Simulation summary

Co-Cu-Al compound CoCu2Al, slab cut parallel to the (11-20) plane, ≈8 Å thick, Al → In substitution at the outermost Al sites | HSE06 | net magnetic moment μ 0.5 μB/atom
monoclinic strontium lanthanum tin oxide (SrLa2SnO6) in P21/c | N12-SX | calculated energy gap 3.5 eV
tetragonal MnC4N6 in P42/mnm | r2SCAN+rVV10 (remark: not the ground state) | formation enthalpy 0.1 eV/atom
orthorhombic Nb-Rh-Ni compound NbRhNi in Amm2, (1 0 0) face, 5.8 Å slab | r2SCAN | electron work function 4.4 eV
tetragonal tin germanide (Sn5Ge7) in P-4m2, Ga on the Ge site (site 4 of 4), sublattice concentration 1/14 | r2SCAN+SOC (remark: doubtful: it includes the strain energy of another functional's geometry) | substitution energy E_sub 0.0 eV
La2ScAg in P4mm | PET-OMAD-S (machine-learned potential) | elastic stiffness c44 6.93 GPa | ν_VRH 0.385 | polycrystalline longitudinal elastic wave velocity v_l 2.809 km/s | polycrystalline transverse sound velocity 1.213 km/s | θ_D from the mean sound velocity 136.0 K
rhombohedral GaInAlScO6 in R3 | PBEsol | arithmetic mean of the Voigt and Reuss shear moduli 89.72 GPa | Young's modulus E in the Hill approximation 233.9 GPa | elastic stiffness c11 345.3 GPa | elastic stiffness c12 160.7 GPa | elastic stiffness c13 121.2 GPa | elastic stiffness c33 302.6 GPa
hexagonal Ba-Pd compound BaPd5 in P6/mmm, Cd on the Pd site (6-fold site), sublattice concentration 1/30 | HSE12 | density of states within about 0.4 eV of the Fermi energy 0.489 states/eV per atom
Ta2SnO6 in C2/m, (010) surface, 7.7 Å film | PBEsol | electron affinity χ 3.1 eV
elpasolite AlLiK2H6, Sr on the K site, sublattice concentration 1/8 | vdW-DF3-opt2 (remark: doubtful) | substitution energy E_sub 0.2 eV
Ca2Au3InGa4 in P-4m2, Zn substituting for In, 1 in 4 | HSE06 | density of states within about 0.4 eV of the Fermi energy 0.337 states/eV per atom
rhombohedral Al4InAsSb4 in R3m | PBEsol0 | calculated max. energy gap near E_F 1.221 eV | calculated energy of the lowest unoccupied state relative to the highest occupied state 1.221 eV
tetragonal Au-Al compound Au2Al in I41/amd, neutral Au antisite on the Al site, simulation box of 30 atoms | MS-B86bl | density of states within about 0.4 eV of the Fermi energy 0.323 states/eV per atom
rhombohedral Zr4C3P in R-3m, (11-20) face, 5.1 Å slab | r2SCAN+SOC (remark: doubtful: it includes the strain energy of another functional's geometry) | surface energy γ 2.9 J/m^2
tetragonal nickel zinc arsenide (NiZnAs) in P4/nmm | HSE06 (remark: doubtful: it includes the strain energy of another functional's geometry) | formation enthalpy -0.3 eV/atom
orthorhombic Au-Ag compound Au2Ag in Pnma, neutral Au antisite on the Ag site, simulation box of 24 atoms | HISS | density of states within about 0.4 eV of the Fermi energy 0.206 states/eV per atom
tetragonal Mg5S4Se in I4/mmm, (1 0 0) face, 5.6 Å slab | rSCAN (remark: doubtful: it includes the strain energy of another functional's geometry) | surface energy γ 1.1 J/m^2
Sr2MnGaO5 in Ima2 | HISS | maximum spin magnetic moment on a single atom 3.526 Bohr magnetons [experimental value: ordered moment 3.16 μB (for Mn, neutron powder diffraction)]
CdAl2SnO6 in R3, neutral Al-on-Sn antisite, 40-atom cell, from the pure elements | mBEEF (remark: doubtful: it includes the strain energy of another functional's geometry) | defect formation enthalpy ΔH_f -1.5 eV
ZrTiZnGa in I-4m2 | HSE06 | density of states within about 0.2 eV of the Fermi energy 0.620 states/eV per atom | average electron speed at the Fermi level 3.770 10⁵ m/s
trigonal platinum bismuth telluride (Pt2Bi3Te) in P-3 | AM05 | density of states within about 0.4 eV of the Fermi energy 0.466 states/eV per atom
triclinic WCuO4 in P-1, Nb on the W site, sublattice concentration 1/4 | HSE06 (remark: not the ground state) | calculated energy of the lowest unoccupied state relative to the highest occupied state 1.273 eV | total spin moment per cell 3 Bohr magnetons | maximum spin magnetic moment on a single atom 0.778 Bohr magnetons
tetragonal SnPb4Se2Te3 in I4mm, (1 0 0) face, 4.4 Å slab | HSEsol | electron affinity χ 3.4 eV
monoclinic barium aluminum oxide (BaAl2O4) in P21/m | r2SCAN | median ħω of optical transitions 12.00 eV